Calculated properties

Crystal  Symmetry  System  observed  Functional  Remark  Result
Na2Hf2O5  C2/m  -  -  PBE0  -  calculated band gap 5.8 eV
Al1 Cl6 In2 Rb1  R3, No. 146  -  -  DFT-PBEsol  -  lowest optical phonon at the zone centre (negative if imaginary) 39.43 cm⁻¹; mean electronic relative permittivity 3.462; long-wavelength refractive index (mean over directions) 1.861; birefringence (extraordinary less ordinary index) -0.034
As<sub>7</sub>Ca<sub>4</sub>Sn  Cm, no. 8  -  -  DFT-HSE06  -  density of states within about 0.4 eV of the Fermi level 0.169 states/eV per atom
ordered In<sub>0.5</sub>Ga<sub>0.25</sub>Al<sub>0.25</sub>P  P3m1, no. 156  P = 2 GPa  -  DFT-PBEsol  -  volume 22 Å³ per atom
ordered HgSe<sub>0.5</sub>Te<sub>0.5</sub>  R3m, no. 160  -  -  DFT-PBEsol  -  density of states within about 0.2 eV of the Fermi level 0.489 states/eV per atom; mean Fermi velocity 5.026 10⁵ m/s
AgCuSb<sub>2</sub>  Amm2, no. 38  -  -  DFT-HSE06  -  density of states within about 0.2 eV of the Fermi level 0.335 states/eV per atom; mean Fermi velocity 8.122 10⁵ m/s
CaInLiZr  F-43m, no. 216  -  -  BEEF-vdW  without LO-TO splitting  top optical phonon 203 cm⁻¹
AlGa<sub>4</sub>In<sub>2</sub>P<sub>7</sub>  Imm2, no. 44  +2% [100] uniaxial strain, lateral dimensions fixed  -  r2SCAN+D3(BJ)-ATM  -  calculated band gap 1.5 eV
ZnCN<sub>2</sub> (zinc cyanamide)  I-42d, no. 122  P = 6 GPa  ZnCN2 (I-42d) at ambient pressure: volume 13.16 Å³/atom (293 K, diffraction)  DFT-PBEsol  -  volume 12 Å³ per atom
Au<sub>3</sub>NbSe<sub>4</sub>  P-43m, no. 215  -  -  PET-MAD-S 1.6 (machine-learned potential)  without LO-TO splitting  top optical phonon 267 cm⁻¹
Cu<sub>8</sub>Rh  I4/mmm, no. 139  -  -  BEEF-vdW  -  energy of formation 0.0 eV per atom
2H-AgInO2  P63/mmc  -  AgInO2 (3-layer polytype, R-3m): band gap 2.05 eV (powder, diffuse reflectance)  evGW0@PBEsol  -  calculated band gap 1.7 eV
CFeY  P4/nmm, no. 129  -  -  PET-OMat-S (machine-learned potential)  -  highest zone-centre vibration of the computed cell 571.2 cm⁻¹
CInMo<sub>2</sub>  P-6m2, no. 187  -  -  DFT-HSE06  -  volume 14 Å³ per atom
CsIF<sub>6</sub> (cesium hexafluoroiodate(V))  R-3, no. 148  biaxially strained by -1% in the (10-10) plane  -  evGW0@r2SCAN  -  calculated smallest direct gap 7.356 eV
BeHgMnTe<sub>3</sub>  Imm2, no. 44  -  -  GAM  not the ground state  hole mass (harmonic mean over directions) 0.130 m_e; largest spin moment on one atom 4.431 μB
V2NiCu  P4/mmm  -  -  DFT-HSE06  -  energy of formation 0.0 eV per atom
ordered SiS<sub>0.5</sub>Te<sub>0.5</sub>Se  Cm, no. 8  -  -  PET-MAD-S 1.6+D3(BJ) (machine-learned potential)  without LO-TO splitting  top optical phonon 542 cm⁻¹
AgBaInSn<sub>2</sub>  Imm2, no. 44  -  -  DFT-r2SCAN  -  resistivity at 300 K 37 μΩ cm
SrZnO<sub>2</sub> (strontium zinc oxide)  Cmcm, no. 63  -  -  MACE-MPA-0 (machine-learned potential)  -  energy of formation -2.2 eV per atom
B<sub>2</sub>NSb  R3m, no. 160  -  -  rVV10  -  density of states within about 0.2 eV of the Fermi level 0.134 states/eV per atom
AlNTa  P4/nmm, no. 129  -  -  DFT-PBEsol  -  bulk modulus 156 GPa
Cu2GaBTeSe3  P1, no. 1  -  -  DFT-r2SCAN  -  volume 21 Å³ per atom
GeRu<sub>2</sub>  P-62m, no. 189  -  -  DFT-PBEsol  -  bulk modulus 249 GPa